Hf5ZrN6 (No. 10), under biaxial strain of -1% in the (001) plane
functional: DFT-PBE
DOS within ~0.4 eV of E_F: 0.275 states/eV per atom

layered hexagonal aluminum nitride
functional: DFT-PBE
atomic volume: 10.0 Å^3/atom
experimental value: AlN (P63mc): volume = 10.43 Å³/atom (diffraction)

CaF2-type cobalt disilicide, at 5 GPa
functional: GFN1-xTB (tight binding)
lowest ω_opt(Γ) (< 0 if imaginary): 335.4 cm^-1

Ta5Ge3 (No. 140)
functional: PET-OMat-S (machine-learned potential)
atomic volume: 16.8 Å^3/atom

zirconium monosilicide (No. 65)
functional: PET-OMat-S (machine-learned potential)
atomic volume: 18.2 Å^3/atom
experimental value: ZrSi (Cmcm): volume = 17.49 Å³/atom (diffraction)

Gd2IrPdSi2 (No. 26)
functional: PBE+U
max. atomic spin moment m_s: 6.920 Bohr magnetons

K4Cl3Br (No. 166), under biaxial strain of +2% in the (0001) plane
functional: DFT-PBEsol
lattice parameter a: 4.556 Å
unit-cell edge length c: 42.89 Å
mass density: 2.215 g/cm3
average nearest-neighbor distance: 3.167 Å
shortest K–neighbor distance in the first coordination shell: 3.154 Å
maximum first-shell bond length around potassium: 3.257 Å

CsMn2P2 (I4/mmm)
functional: SCAN
remark: doubtful: it includes the strain energy of another functional's geometry
formation energy: -0.52 eV atom⁻¹

CuSnO2, atomically thin sheet, in-plane ε_xx = ε_yy = +0.75%
functional: DFT-PBEsol
lowest ω_opt(Γ) (< 0 if imaginary): 151.3 cm^-1

NiAs-type MoN (P63/mmc)
functional: SevenNet-l3i5 (machine-learned potential)
atomic volume: 10.2 Å^3/atom
experimental value: MoN (P63mc): volume = 10.01 Å³/atom (diffraction)

Cs2LaLuS4 (No. 12)
functional: DFT-PBE
harmonic mean of the directional hole effective masses: 0.678 m0

MgTe (Fm-3m), started as rocksalt
functional: PBE+D3
calculated band gap E_g: 0.44 eV
experimental value: MgTe (phase not stated): band gap = 3.49 eV

Sr2HfTaO6 (No. 123)
functional: vdW-DF-cx
DOS within ~0.2 eV of E_F: 0.203 states/eV per atom

GeSi11 (No. 5)
functional: r2SCAN+rVV10
formation energy: 0.00 eV atom⁻¹

WZ gallium arsenide, under biaxial strain of -3% in the (0001) plane
functional: GFN1-xTB (tight binding)
E_strained − E_unstrained: 18.20 meV/atom
⟨σ_∥⟩ (tension positive): -4.312 GPa

zinc metagermanate (No. 15), under uniaxial strain of +3.6% in the [001] direction, other dimensions fixed
functional: PET-OMat-S (machine-learned potential)
E_strained − E_unstrained: 7.027 meV/atom
uniaxial stress σ (positive in tension): 5.002 GPa